Calculated properties

| Formula | Symmetry | Case | Functional | CBM depth below vacuum [eV] | lab value |
|---|---|---|---|---|---|
| bismuth oxyselenide (Bi2O2Se) | I4/mmm | (101) surface plane, film thickness 11.1 Å | r²SCAN+rVV10 | 3.05 | - |
| (110)-oriented zinc blende ZnSe surface | - | film thickness 10.1 Å | PBE | 3.96 | electron affinity 4.12 eV ((110) face, photoemission ionisation energy minus band gap) |